CaMn₂P₂ in P3̄m1, -0.75% uniaxial strain parallel to [0001] by SevenNet-l3i5 (machine-learned potential) => average volume per atom 16.8 Å³ per atom
CdZn₅S₄Se₂ in P3m1 by HSE06 => average volume per atom 21.9 Å³ per atom
Rb₂SnGeSbBi in Cm by rev-vdW-DF2 (remark: doubtful: it includes the strain energy of another functional's geometry) => ΔEf -0.27 eV atom⁻¹
Ca2Ir2ZnSi in P4mm by PBEsol => polycrystalline shear modulus in the Voigt-Reuss-Hill approximation 42.55 GPa, E_VRH 104.6 GPa, second-order elastic constant C11 154.3 GPa, second-order elastic constant C12 46.07 GPa, second-order elastic constant C13 35.78 GPa, second-order elastic constant C33 75.17 GPa
TaCo₂Al in Fm3̄m by optB88-vdW => total magnetic moment per atom 0.43 μ_B/atom; vs experiment: saturation moment per atom 0.375 μB
Ca₂BeN₂ in I4/mmm by PBEsol (remark: doubtful) => average high-frequency dielectric constant 5.676, n_avg (long-wavelength limit, mean over directions) 2.382
Sn₂CGe in P6₃mc, biaxially strained by -3.6% in the (101̄0) plane, cell otherwise fixed by PET-OMat-S (machine-learned potential) => strain energy 30.58 meV atom⁻¹, avg. in-plane stress (+ = tension) -6.542 GPa
Sn2OFBr in Cmme by SevenNet-l3i5 (machine-learned potential) => average volume per atom 21.4 Å³ per atom
CsCl-type iron monosilicide, biaxial ε∥ = +3%, (001) plane by r2SCAN => DOS within ~0.2 eV of EF 0.305 states/eV per atom, strain energy 30.70 meV atom⁻¹, avg. in-plane stress (+ = tension) 15.36 GPa
2H-molybdenum(IV) telluride, shear strain of +1.2% between the [112̄0] and [0001] directions by HISS+SOC => calculated Eg (direct) 1.247 eV; vs experiment: MoTe2 (P63/mmc): smallest direct gap 1.06 eV (roughly, as the A exciton's energy, at an unstated temperature, by spectroscopic ellipsometry, on exfoliated multilayer flakes)
chalcopyrite silver selenogallate in I4̄2d, at 6 GPa by MACE-MPA-0 (machine-learned potential) => average volume per atom 23.3 Å³ per atom; vs experiment: AgGaSe2 (I-42d) at ambient pressure: volume 24.42 Å³/atom (diffraction)
VInSbF₆ in P3, biaxial ε∥ = -1%, (0001) plane by r2SCAN+rVV10 => largest local magnetic moment (spin contribution) 2.353 μB, strain energy 0.836 meV atom⁻¹, avg. in-plane stress (+ = tension) -0.836 GPa
BaRh₂AsP in I4mm by rSCAN => average volume per atom 20.8 Å³ per atom
NbTaW₂Mo₄ in P4/mmm by HSE06 (remark: doubtful: it includes the strain energy of another functional's geometry) => ΔEf -0.13 eV atom⁻¹
Sr₂Y in R3̄m by r2SCAN => average volume per atom 46.0 Å³ per atom
ZrVAl₂ in P4/mmm, with the lattice vectors of TiVAl₂ by WC => DOS within ~0.2 eV of EF 0.611 states/eV per atom, mean Fermi velocity ⟨vF⟩ 4.059 10⁵ m/s
Ba₃Sc₂Cu₂O₅S₂ in I4/mmm, -0.75% uniaxial strain parallel to [001] by r2SCAN+D3(BJ)-ATM => calculated Eg (direct) 1.998 eV; vs experiment: unstrained Ba3Sc2Cu2O5S2 (I4/mmm): band gap 3.24 eV (powder, diffuse reflectance)
Ta₄NiAl in I422 by HSE06 => DOS within ~0.2 eV of EF 0.766 states/eV per atom
Ta₂NbC₃ in P4/nmm by PBEsol => ΔEf -0.66 eV atom⁻¹
Ta₄NbW in C2/m, biaxial ε∥ = -0.8%, (010) plane by PET-OMAD-S (machine-learned potential) => average volume per atom 17.2 Å³ per atom
Ti₂AlN in P6₃/mmc, biaxial ε∥ = +1%, (0001) plane by r2SCAN => lowest ω_opt(Γ) (< 0 if imaginary) 108.3 cm^-1
Ti₆Nb₄CoPd in I4/mmm, biaxial ε∥ = +0.5%, (110) plane by r2SCAN => lowest ω_opt(Γ) (< 0 if imaginary) -46.61 cm^-1
CdHg₂Zn₂Se₅ in Imm2 by PET-OMAD-S (machine-learned potential) => compression modulus 55 GPa
TiRuAs in P-62m by TPSS => DOS within ~0.2 eV of EF 0.753 states/eV per atom